{"compound": "tetragonal Bi₂IrNi₄Ta", "space_group": "#123", "method": "r2SCAN", "V/N [Å³ per atom]": 19.6}
{"compound": "orthorhombic MoNi₃", "space_group": "#59", "measured": "volume = 11.90 Å³/atom (diffraction)", "method": "r2SCAN", "V/N [Å³ per atom]": 11.5}
{"compound": "tetragonal AsCsMg", "space_group": "#129", "method": "HSE06+D3", "V/N [Å³ per atom]": 28.5}
{"compound": "monoclinic PdTe₃", "space_group": "#10", "method": "r2SCAN+rVV10", "V/N [Å³ per atom]": 26.4}
{"compound": "orthorhombic Ge₂Mo₄Sc₂Si₂Y", "space_group": "#71", "method": "r2SCAN", "V/N [Å³ per atom]": 17.7}
{"compound": "tetragonal GaKSe₂", "space_group": "#140", "method": "r2SCAN+rVV10", "V/N [Å³ per atom]": 25.6}
{"compound": "trigonal Ag₇Al₂", "space_group": "#164", "method": "r2SCAN", "V/N [Å³ per atom]": 16.9}
{"compound": "tetragonal Sb₂V", "space_group": "#140", "measured": "volume = 20.18 Å³/atom (293 K, diffraction)", "method": "r2SCAN", "V/N [Å³ per atom]": 21.5}
{"compound": "tetragonal As₄CaCdSn₂", "space_group": "#82", "method": "r2SCANh", "V/N [Å³ per atom]": 29.9}
{"compound": "Rb3Bi2ScO6", "space_group": "P-3m1", "method": "r2SCAN", "V/N [Å³ per atom]": 19.6}
{"compound": "monoclinic ordered Mg₀.₅Hg₀.₅As₂", "space_group": "#5", "method": "r2SCAN", "V/N [Å³ per atom]": 25.1}
{"compound": "orthorhombic Se₄SnSr₃", "space_group": "#65", "method": "r2SCAN+rVV10", "V/N [Å³ per atom]": 29.8}
{"compound": "Ni9CdInSnN3", "space_group": "Amm2", "method": "r2SCAN", "V/N [Å³ per atom]": 11.3}
{"compound": "monoclinic CaFe₅O₉", "space_group": "#14", "method": "r2SCAN+U", "V/N [Å³ per atom]": 10.6}
{"compound": "triclinic BGe₆In₈O₂₈P", "space_group": "#1", "method": "r2SCAN", "V/N [Å³ per atom]": 12.6}
{"compound": "orthorhombic O₆SrY₄", "space_group": "#63", "method": "r2SCAN", "V/N [Å³ per atom]": 14.5}
{"compound": "monoclinic AgO₁₂Pd₇", "space_group": "#10", "method": "r2SCAN", "V/N [Å³ per atom]": 11.4}
{"compound": "Ni8CrGe7Te8O48", "space_group": "P1", "method": "r2SCAN+U", "V/N [Å³ per atom]": 10.5}
{"compound": "orthorhombic O₂Pd", "space_group": "#58", "method": "r2SCAN+rVV10", "V/N [Å³ per atom]": 10.3}
{"compound": "hexagonal Ag₂Na₃NiSn₃", "space_group": "#189", "method": "r2SCAN", "V/N [Å³ per atom]": 21.7}
{"compound": "monoclinic CaCuFO₄V", "space_group": "#15", "method": "r2SCAN", "V/N [Å³ per atom]": 12.5}
{"compound": "tetragonal BaN₄Ti₃", "space_group": "#129", "method": "r2SCAN", "V/N [Å³ per atom]": 13.0}
{"compound": "tetragonal Be₅CuO₆", "space_group": "#131", "method": "r2SCAN+U", "V/N [Å³ per atom]": 7.4}
{"compound": "orthorhombic AgClCsNaSe", "space_group": "#36", "method": "r2SCAN+rVV10", "V/N [Å³ per atom]": 29.2}